First-principles data

Compound	Space group	Functional	Volume per atom [Å³/atom]	measured
ZrGeO4	Cmmm	SCAN	11.1	ZrGeO4 (I41/a): volume = 10.41 Å³/atom (diffraction)